First-principles data

crystal, symmetry, system, functional, remark, maximum zone-center phonon frequency (no LO-TO splitting) [1/cm], observed
trigonal InAl₃N₂P₂, "P3m1, #156", -, r2SCAN meta-GGA, without LO-TO splitting, 707, -
trigonal Hg₂Be₄S₃Se₃, "P3m1, #156", -, GGA-PBEsol, without LO-TO splitting, 636, -
cubic Sc₂AuCu, "Fm3̄m, #225", -, SevenNet-l3i5 (machine-learned potential), without LO-TO splitting, 215, -
triclinic In₄Al₃GaO₁₂, "P1̄, #2", -, GGA-PBEsol, without LO-TO splitting, 679, -
Ge2N2O, Cmc21, +1% uniaxial strain along [010], r2SCAN meta-GGA, without LO-TO splitting, 914, -
tetragonal Ca₂Ag, "I4/mcm, #140", -, vdW-DF3-opt1, without LO-TO splitting, 180, -
monoclinic CoC₂N₂S₂, "C2/m, #12", at 2 GPa, rVV10, doubtful; without LO-TO splitting, 2120, -
hexagonal Ca₂LaSi₆, "P6/mmm, #191", -, GGA-PBEsol, without LO-TO splitting, 429, -
tetragonal RbAgSe, "P4/nmm, #129", -, PET-OMat-S (machine-learned potential), without LO-TO splitting, 128, -
CdSnPAs, R3m, -, GGA-PBEsol, without LO-TO splitting, 316, -
trigonal NiPtSn₂, "P3̄m1, #164", on the lattice of NiPtBi2, SevenNet-0 (machine-learned potential), without LO-TO splitting, 131, -
cubic ZnS, -, -0.8% biaxial strain in the (110) plane, GGA-PBEsol, without LO-TO splitting, 285, unstrained ZnS (F-43m): highest zone-centre phonon = 277 cm⁻¹ (Raman scattering at room temperature)
hexagonal Ti₃Mo₃Ge₂Si, "P6̄2m, #189", -, DFT-LDA, without LO-TO splitting, 466, -
rhombohedral Sc₅InYN₇, "R3m, #160", -, GGA-PBEsol, without LO-TO splitting, 626, -
Ba2C3, Pnnm, -, MACE-MPA-0+D3(BJ) (machine-learned potential), doubtful: it relaxed to a cell whose proportions differ from the given one's by over 8%; without LO-TO splitting, 1699, -
monoclinic Ag₂Ga₂Se₃Te, "C2, #5", -, HSE06 hybrid DFT, without LO-TO splitting, 236, -
monoclinic PbSn₅Se₆, "C2/m, #12", -, r2SCAN meta-GGA, without LO-TO splitting, 144, -
Zr2VFe3, R-3m, at 4 GPa, r2SCAN meta-GGA, doubtful; without LO-TO splitting, 336, -
cubic MgLaScCd, "F4̄3m, #216", -, HSE03, without LO-TO splitting, 210, -
baddeleyite-type NbNO, "P2₁/c, #14", -, r2SCAN+D3(BJ), without LO-TO splitting, 817, -
tetragonal BeHgS₂, "P4̄m2, #115", -, PET-MAD-S 1.6+D3(BJ) (machine-learned potential), without LO-TO splitting, 555, -
rhombohedral TlGaF₆, "R3̄, #148", -, r2SCAN+D3(BJ)-ATM, without LO-TO splitting, 596, -
tetragonal TiAuIn₂, "P4/mmm, #123", -, HSE12s+SOC, without LO-TO splitting, 237, -
LaZn2P2, I4/mmm, -, GGA-PBEsol, without LO-TO splitting, 270, -
trigonal RhCu₂, "P3̄m1, #164", -, HSE06 hybrid DFT, without LO-TO splitting, 235, -
tetragonal Cu₄MnSe₄, "I4̄2m, #121", -, r2SCAN meta-GGA, without LO-TO splitting, 249, -
orthorhombic MgCuO₂, "Cmme, #67", -3% uniaxial strain along [010], GGA-PBEsol, without LO-TO splitting, 604, -
tetragonal Ba₃In₂O₆, "I4/mmm, #139", +1% biaxial strain in the (110) plane, r2SCAN meta-GGA, without LO-TO splitting, 553, -
trigonal Y₃GeTe₂, "P3̄m1, #164", -, GGA-PBEsol, without LO-TO splitting, 198, -
cubic TiRhCuSn, "F4̄3m, #216", -, HSE06 hybrid DFT, without LO-TO splitting, 218, -
orthorhombic Mg₃SSe₂, "Immm, #71", -2% biaxial strain in the (001) plane, GGA-PBEsol, without LO-TO splitting, 278, -
orthorhombic MgScAlO₄, "Imma, #74", -, MACE-MPA-0 (machine-learned potential), without LO-TO splitting, 656, "MgScAlO4 (alloy, R-3m): highest zone-centre phonon = 840 cm⁻¹ (polarised Raman scattering)"